According to MACE-MPA-0 (machine-learned potential), monoclinic cuprous ferrite (space group C2/m) (remark: doubtful) has a V/N of 11.8 Å^3/atom. Experimentally, CuFeO2 (R-3m) has a volume of 11.41 Å³/atom (diffraction).

According to r2SCAN+rVV10, monoclinic CuNCO (space group Cm) has a V/N of 12.5 Å^3/atom.

At the SOGGA level, orthorhombic TaRuCoNi (space group Pmmm) shows a V/N of 12.6 Å^3/atom.

At the PET-OMat-S (machine-learned potential) level, La3CuTiSe7 (space group P63) shows a V/N of 26.1 Å^3/atom.

At the r2SCANh level, hexagonal PbHSeBr (space group P63mc) shows a V/N of 28.3 Å^3/atom.

At the DFT-PBEsol level, orthorhombic ordered Cs0.5K1.5S (space group Fmmm) shows a V/N of 35.4 Å^3/atom.

At the PET-OMat-S (machine-learned potential) level, orthorhombic ordered Zn0.75Hg0.25S0.75Se0.25 (space group Amm2) shows a V/N of 22.6 Å^3/atom.

According to MACE-MPA-0+D3(BJ) (machine-learned potential), La4PdO7 (space group C2/m) has a V/N of 15.5 Å^3/atom. Experimentally, it has a volume of 15.51 Å³/atom (diffraction).

According to DFT-PBEsol, SrRh6Sn3As (space group P-6m2) has a V/N of 17.4 Å^3/atom.

At the DFT-PBEsol level, cubic nickel oxide (space group Fm-3m) (under biaxial strain of +0.8% in the (001) plane) (remark: not the ground state; doubtful) shows a V/N of 8.7 Å^3/atom. As measured, unstrained NiO (Fm-3m) has a volume of 9.11 Å³/atom (diffraction).

According to PET-OMat-S (machine-learned potential), hexagonal LaCdGa (space group P63/mmc) has a V/N of 25.8 Å^3/atom.

According to DFT-r2SCAN, AgGe2P3 (space group Imm2) has a V/N of 20.9 Å^3/atom.

At the M06-SX level, chalcopyrite AgInSe2 (space group I-42d) shows a V/N of 27.9 Å^3/atom. As measured, it has a volume of 27.27 Å³/atom (diffraction).

According to GAM, orthorhombic LiCuAg3Zn4 (space group Imm2) (under biaxial strain of +0.5% in the (010) plane) has a V/N of 16.4 Å^3/atom.

At the SevenNet-l3i5 (machine-learned potential) level, Bi6O8S (space group R-3) (at 10 GPa) shows a V/N of 15.6 Å^3/atom.

At the DFT-PBEsol level, orthorhombic NbV3Mo2Si2 (space group Pmm2) shows a V/N of 13.8 Å^3/atom.

According to MACE-MPA-0 (machine-learned potential), orthorhombic RuCo4Al5 (space group Cmmm) (under biaxial strain of -0.8% in the (001) plane) has a V/N of 11.9 Å^3/atom.

At the SCC-DFTB (tight binding) level, Ag (space group Im-3m) (at 5 GPa) shows a V/N of 18.5 Å^3/atom. Experimentally, Ag (Fm-3m) at ambient pressure has a volume of 16.87 Å³/atom (diffraction).

At the HSE06+D3 level, C4H12Ag2N4O8Pt (space group P21/c) shows a V/N of 10.6 Å^3/atom. Measurements on C4H12Ag2N4O8Pt (P21/c) find a volume of 10.39 Å³/atom (120 K, diffraction).

According to DFT-PBEsol, rhombohedral TaTiSi2 (space group R-3m) has a V/N of 16.3 Å^3/atom.

At the SevenNet-l3i5 (machine-learned potential) level, rhombohedral MnAgF6 (space group R-3) shows a V/N of 14.2 Å^3/atom.

At the DFT-HSE06 level, rhombohedral ordered AlP0.4As0.2Sb0.4 (space group R3m) (R3m site ordering, fraction of unlike pairs = 21%) shows a V/N of 24.3 Å^3/atom.

According to PET-OMat-S (machine-learned potential), Sr2CoGe (space group R3m) has a V/N of 31.4 Å^3/atom.

According to DFT-PBEsol, monoclinic ordered KAl0.5In0.5Sb (space group Cm) has a V/N of 33.9 Å^3/atom.